DFT results

We ran LDA on Mo$_{3}$Ru$_{2}$Ni (P$\bar{6}$m2) and found that its electronic density of states near the Fermi level (within about 0.2 eV) is 0.877 states/eV per atom.
When ScCuHfS$_{4}$ (Imma) is calculated with r2SCAN, the unit-cell edge length a is 7.341 Å, the unit-cell edge length b is 7.343 Å, the cell length c is 10.40 Å, the density is 4.919 g/cm^3 and the mean nearest-neighbour (NN) spacing is 2.377 Å.
When Zr2S (P-3m1) is calculated with HSE06, the formation enthalpy is -1.3 eV/atom.
When S (C222$_{1}$) (ε$_{biax}$ = +0.75% in the (001) plane) is calculated with PET-OMAD-S+D3(BJ) (machine-learned potential), the elastic strain energy is 0.242 meV atom⁻¹ and the avg. in-plane stress (+ = tension) is 0.235 GPa.
We ran MACE-MPA-0 (machine-learned potential) on Heusler NbCo$_{2}$Al (ε$_{biax}$ = +1.6% in the (001) plane) (remark: without LO-TO splitting) and found that its highest-frequency Γ mode without LO–TO splitting is 340 cm-1.
When LiAgIn$_{2}$SeS$_{3}$ (P1) is calculated with LAK (remark: doubtful: it includes the strain energy of another functional's geometry), the LiAgIn$_{2}$S$_{4}$–LiAgIn$_{2}$Se$_{4}$ mixing energy (I$\bar{4}$ endmembers as reference) is 3.559 meV atom⁻¹.
When IrAlS (Pmn2$_{1}$) (at the lattice parameters of IrGaS) is calculated with DD-PBE0, the computed E$_{gap}$ is 0.9 eV.
We ran PBEsol on Ge$_{5}$Si$_{2}$C (Cmm2) (4 GPa) and found that its lowest ω$_{opt}$(Γ) (< 0 if imaginary) is 75.75 cm-1.
When Ti2MoGeSi5 (C2) is calculated with PBEsol, the compression modulus is 170 GPa.
When Pd$_{4}$Pt$_{4}$Ag (I4/mmm) is calculated with WC (remark: doubtful: it includes the strain energy of another functional's geometry), the Pt$_{8}$Ag–Pd$_{8}$Ag mixing energy (I4/mmm endmembers as reference) is -21.88 meV atom⁻¹.
We ran PET-OMat-S (machine-learned potential) on MgAgGaSe$_{2}$S (P1) and found that its formation enthalpy is -0.7 eV/atom.
When In3Al2P2Sb3 (R3m) (+3% uniaxial strain along [1-100]) is calculated with r2SCAN (remark: without LO-TO splitting), the highest-frequency Γ mode without LO–TO splitting is 417 cm-1.
We ran HSE12 on Ni$_{2}$CrS$_{4}$ (I$\bar{4}$2m) and found that its computed E$_{gap}$ is 0.0 eV.
When TaNb$_{3}$V$_{4}$Al$_{4}$ (Pmm2) ((001) plane strained biaxially by +1%, remaining dimensions unchanged) is calculated with WC, the electronic density of states near the Fermi level (within about 0.4 eV) is 0.912 states/eV per atom.
When PtNi$_{2}$Pb (I$\bar{4}$m2) is calculated with r2SCAN, the density is 14.66 g/cm^3, the mean nearest-neighbour (NN) spacing is 2.750 Å, the unit-cell edge length a is 3.891 Å, the cell length c is 7.776 Å and the average Pb-site bond length (12 nearest neighbors) is 2.750 Å.
We ran r2SCAN on thortveitite-type Sc$_{2}$Ge$_{2}$O$_{7}$ (C2/m) ((100) plane strained biaxially by +1.5%, remaining dimensions unchanged) and found that its computed direct band gap is 4.953 eV.
We ran HSE06 on Y$_{2}$Cu$_{2}$Te (P$\bar{6}$m2) and found that its atomic volume is 23 A^3/atom.
We ran HSE06 on BaAuZnGe2 (I4mm) and found that its lowest ω$_{opt}$(Γ) (< 0 if imaginary) is 46.39 cm-1.
We ran CHGNet 0.3.0 (machine-learned potential) on α-BeO ([1$\bar{1}$00] axis strained uniaxially by +2%) and found that its elastic strain energy is 1.709 meV atom⁻¹ and its uniaxial stress σ (positive in tension) is 4.179 GPa.
We ran HSE06 on CdAuSn (F$\bar{4}$3m) (at the lattice parameters of AgAuSn) and found that its lowest ω$_{opt}$(Γ) (< 0 if imaginary) is 120.6 cm-1.
When Si$_{4}$C$_{3}$Ge (Pmm2) is calculated with PBEsol, the atomic volume is 12 A^3/atom.
We ran PET-OMat-S (machine-learned potential) on CaPb$_{2}$SnTe$_{4}$ (P2/m) and found that its atomic volume is 34 A^3/atom.
When CaS (P63/mmc) (+1% uniaxial strain along [11-20], other dimensions held) is calculated with HSE06, the computed E$_{gap}$ is 3.6 eV. As measured, unstrained CaS (Fm-3m) has a band gap of 4.5 eV.
We ran r2SCAN on SnFe$_{3}$Ge$_{2}$ (P6/mmm) ([11$\bar{2}$0] axis strained uniaxially by -1.5%) and found that its cell length c is 4.053 Å, its density is 7.654 g/cm^3, its mean nearest-neighbour (NN) spacing is 2.522 Å, its smallest first-neighbour distance of iron is 2.514 Å, its largest Fe–ligand distance in the first coordination shell is 2.595 Å and its average lateral strain is 0.310 %.